Simulation summary

Zn4Se5O3 (P-43m) / mBEEF / formation enthalpy: 0.22 eV atom⁻¹
CaMg5Cu2 (010) (Immm), thickness t = 12.3 Å / HSEsol (remark: doubtful: it includes the strain energy of another functional's geometry) / surface energy γ: 0.84 J/m²
Sc4SiPS2 (100) (I-4m2), thickness t = 5.2 Å / DFT-r2SCAN / surface energy γ: 0.80 J/m²
Pd2Au3CuSn6 (C2/m) / vdW-DF3-opt2 / DOS within ~0.4 eV of EF: 0.369 states/eV per atom
Cd5Zn3S7Te (Cm), neutral Cd vacancy (site 2 of 3), 32-atom cell, μi = μi(pure element) / DFT-HSE06 (remark: doubtful: it includes the strain energy of another functional's geometry) / ΔEf: 3.94 eV
ScZr4N4 (I4/m) / DFT-HSE06 (remark: doubtful: it includes the strain energy of another functional's geometry) / formation enthalpy: -1.71 eV atom⁻¹
Fe2Co5 (C2/m) / DFT-HSE06 / net magnetization: 2.15 μB/atom
SrMg2AuGa (I4mm) / DFT-r2SCAN / DOS within ~0.4 eV of EF: 0.556 states/eV per atom
Ga2Te5 (I4/m), substitutional Sn impurity at the Te site (4-fold site), sublattice concentration 1/20 / DFT-r2SCAN / theoretical largest energy gap near the Fermi level: 1.147 eV / theoretical energy gap between occupied and unoccupied states: 1.147 eV [lab value: Ga2Te5 (I4/m): smallest direct gap = 1.36 eV (film, optical absorption corrected for scattering)]
Mg3TaPd4 (110) (P4/mmm), thickness t = 8.3 Å / HSE12s (remark: doubtful: it includes the strain energy of another functional's geometry) / surface energy γ: 1.37 J/m²
SrNi2Sb2 (P4/nmm), (100) surface, 6.7 Å film / DFT-r2SCAN / surface energy γ: 0.78 J/m²
awaruite (Ni3Fe), substitutional Nb impurity at the Ni site, sublattice concentration 1/24 / N12 / DOS within ~0.4 eV of EF: 1.042 states/eV per atom / DOS spin polarization near EF: -56.77 % / net spin magnetic moment per cell: 32.77 μ_B / largest local spin magnetic moment μ_spin: 2.726 μ_B
Ru2Si (001) (C2/m), thickness t = 21.7 Å / WC / electron work function: 4.55 eV
orthorhombic AgInSe2 (100), thickness t = 3.7 Å / HISS / theoretical direct gap Eg,dir: 3.363 eV [lab value: bulk AgInSe2 (I-42d): band gap = 1.2 eV (powder, optical band gap)]
Ti4SiN2 (Cmcm) / vdW-DF-cx / DOS within ~0.4 eV of EF: 0.515 states/eV per atom
In3GaTe2Se2 (R3m), neutral Te vacancy (site 1 of 2), 32-atom cell, μi = μi(pure element) / PBEsol+D3 (remark: doubtful: it includes the strain energy of another functional's geometry) / ΔEf: 1.81 eV
Li6NCl3 (P-3m1) / DFT-HSE06 / lattice parameter along the a axis: 3.615 Å / c-axis length: 12.46 Å / crystallographic density Dx: 1.907 g/cm3 / mean nearest-neighbour (NN) spacing: 2.257 Å / minimum interatomic distance: 1.901 Å
BaOsTeO6 (P312), neutral Ne in an interstitial position, periodic cell with 27 atoms / HSE03 / theoretical energy gap between occupied and unoccupied states: 0.988 eV / net spin magnetic moment per cell: 6 μ_B / largest local spin magnetic moment μ_spin: 1.577 μ_B
Sc3Si5 (P31m) / HSEsol (remark: doubtful: the average over energy may be far from the value at the Fermi level itself, and can even change the other way) / DOS within ~0.4 eV of EF: 0.306 states/eV per atom
Pt3S2Se2Te2 (Cm) / DFT-PBEsol / volume: 20.6 Å³ per atom
rock-salt RbBr, substitutional S impurity at the Br site, sublattice concentration 1/16 / DFT-r2SCAN / lattice parameter along the a axis: 6.922 Å / doped-site bond distance d_avg, averaged over the 6 nearest neighbours: 3.441 Å / ΔV_atom/V_atom: -0.255 %
TaVMo2O11 (R3m), sheet, 1 layer / r2SCAN+rVV10 (remark: doubtful) / ionization energy: 9.10 eV
SrPd2P4 (100) (I4/mmm), thickness t = 13.8 Å / DFT-HSE06 (remark: doubtful) / theoretical bandgap energy: 0.44 eV
Cs3CdCl5 (I4/mcm) / DFT-r2SCAN / lattice parameter along the a axis: 9.202 Å / c-axis length: 15.35 Å
CrFe3Sb4 (P-3m1) / PBEsol+SOC / net magnetization: 0.64 μB/atom
Nb3CN2 (P21), substitutional H impurity at the N site (site 1 of 2), sublattice concentration 1/8 / DFT-r2SCAN / lattice parameter along the a axis: 3.029 Å / lattice parameter b: 5.471 Å / c-axis length: 7.984 Å / doped-site bond distance d_avg, averaged over the 6 nearest neighbours: 2.260 Å / ΔV_atom/V_atom: 0.106 %
BaNi2P3 (P21/c) / DFT-PBEsol / theoretical bandgap energy: 0.00 eV
berndtite (SnS2) (P-3m1) / rev-vdW-DF2 / volume: 23.0 Å³ per atom
HfNbTi2C4 (Cm) / DFT-r2SCAN / DOS within ~0.2 eV of EF: 0.221 states/eV per atom
MgCdZnS3 (Cm), neutral S vacancy (next to 2 Cd, 1 Mg and 1 Zn), periodic cell with 36 atoms / DFT-r2SCAN / average nearest-neighbor outward relaxation at the defect site: -0.219 Å / maximum host-atom displacement: 0.625 Å
MgNbCo2, (110) slab, approximately 11 Å thick, with Ag on the outermost Mg sites / DFT-PBEsol / DOS within ~0.2 eV of EF: 0.838 states/eV per atom
IrNiSi (110) (F-43m), thickness t = 3.8 Å / DFT-PBEsol / electron work function: 5.24 eV